{"formula": "HfZrO4", "sg": "P21", "xc": "HSE06 hybrid DFT", "calculated band gap [eV]": 5.70}
{"formula": "CaSiN2", "sg": "I-42d", "xc": "r2SCAN+rVV10", "calculated band gap [eV]": 4.50, "experiment": "CaSiN2 (Pbca): optical gap = 4.5 eV (at an unstated temperature, by diffuse reflectance)"}